DFT results

At the r2SCAN+U level, O₄SiW in Cmcm shows a volumetric mass density of 6.55 g/cc and an energy above the convex hull of competing phases of 130 meV per atom.

As measured, CuInS2 (I-42d) has a volume of 21.22 Å³/atom (diffraction). According to hybrid DFT (HSE06), CuInS₂ in Cm has a V/N of 21.6 Å3/atom.